Computed values

Calculations on a substitutional lanthanum impurity at the calcium site (LaCa) in CaFCl [P6_3/mmc] (1-in-8 replacement) with r2SCAN+D3(BJ)-ATM yield a substitution energy of 1.65 eV. Calculations on Nb5Te4 [I4/m] with PW91 yield a density of states within about 0.2 eV of the Fermi energy of 0.591 states/eV per atom. With MACE-MPA-0+D3(BJ) (machine-learned potential), we obtain for Sc4InN5 [C2/m] a V/N of 11.4 A^3/atom. With DFT (r2SCAN), we obtain for a 2D sheet of CrOCl (chromium(III) oxychloride) an electron affinity χ of 4.94 eV. Calculations on a neutral Sn-on-Pb antisite in PbSnS2 [R-3m] (28-atom cell) with DFT-PBEsol yield a calculated HOMO-LUMO gap of 0.118 eV. Calculations on the TiNbRu2 (110) surface [P4/mmm] (film 4.3 angstroms in thickness) with DFT-PBEsol yield a specific surface energy of 2.42 J m-2. With DFT (LDA), we obtain for a 2D sheet of PdBr2 (palladium dibromide) [R-3m] (1 monolayer) a workfunction of 5.66 eV. Calculations on face-centered cubic gold with PW91 yield a density of states within about 0.4 eV of the Fermi energy of 0.313 states/eV per atom. With PBE+D3(BJ), we obtain for a (110) film of AlAs (about 14 Å thick) an ionization potential of 5.29 eV. With DFT-PBEsol, we obtain for the AlGaN2 (11-20) surface [P3m1] (film 4.7 angstroms in thickness) an ionization potential of 5.51 eV. With optB88-vdW, we obtain for the Sc5InN6 (100) surface [C2/m] (film 4.8 angstroms in thickness) (remark: doubtful: it includes the strain energy of another functional's geometry) a specific surface energy of 3.28 J m-2. With PET-OMat-S (machine-learned potential), we obtain for a substitutional platinum impurity at the gold site (PtAu) in A15 Ti3Au (1-in-8 replacement) a substitution energy of -1.13 eV. Calculations on Na3VO4 (trisodium vanadate) [I-42m] with hybrid DFT (HSE06) yield a calculated energy gap of 5.57 eV. Calculations on AuBr [P42/ncm] with DFT (LDA) yield an electron band mass of 0.43 m_0. Calculations on Hf4ZrTi2IrSi8 [Pm] with PET-OMat-S (machine-learned potential) yield an E_f of -0.71 eV atom⁻¹. With DFT (r2SCAN), we obtain for the γ-YDS (010) surface (film 5.4 angstroms in thickness) an ionization potential of 6.41 eV. With SevenNet-0 (machine-learned potential), we obtain for Mn2Fe3Ni7 [Fmmm] a bulk elastic modulus of 135 GPa. With DFT (LDA), we obtain for the NbPdSi (001) surface [Pnma] (film 15.0 angstroms in thickness) (remark: doubtful: it includes the strain energy of another functional's geometry) a specific surface energy of 2.61 J m-2. Calculations on a (101) slab of BaMn2P2 (approximately 7 Å thick, with As on the outermost P sites) with DFT-PBEsol yield a density of states within about 0.2 eV of the Fermi energy of 0.786 states/eV per atom, a spin polarisation in the vicinity of the Fermi level of -50.55 % and a largest local spin magnetic moment μ_spin of 2.740 μ_B. With DFT-PBE, we obtain for a neutral missing nitrogen atom (VN) in In2NS [R-3m] (28-site supercell) an average outward movement of the atoms coordinating the defect site of -0.054 angstrom and a greatest distance moved by any host atom of 0.207 angstrom. Calculations on NaBiSSe [Pmn2_1] with SevenNet-0 (machine-learned potential) (remark: without LO-TO splitting) yield a highest Γ-point phonon frequency of 213 cm^-1. Calculations on the CoNi2Si6 (10-10) surface [P-3m1] (film 9.8 angstroms in thickness) with DFT-PBEsol yield a density of states within about 0.2 eV of the Fermi energy of 0.326 states/eV per atom. In experiments on Rb3AuGe4 (Pmmn), a = 6.894, b = 12.421, c = 6.107 Å (diffraction, on the paper's own axes). Calculations on Rb3AuGe4 [Pmmn] with DFT-PBEsol yield a cell length a of 6.816 angstrom, a b of 12.42 angstrom, a cell length c of 6.090 angstrom, a density ρ of 4.792 g cm⁻³, an average nearest-neighbour interatomic distance of 2.883 angstrom and an average nearest-neighbor distance around Rb (CN = 12) of 3.751 angstrom. With DFT (r2SCAN), we obtain for neutral cadmium on the gallium site (CdGa) (site 2 of 2) in defect chalcopyrite cadmium gallium selenide [I-4] (35-site supercell) an average outward movement of the atoms coordinating the defect site of 0.199 angstrom and a greatest distance moved by any host atom of 0.207 angstrom.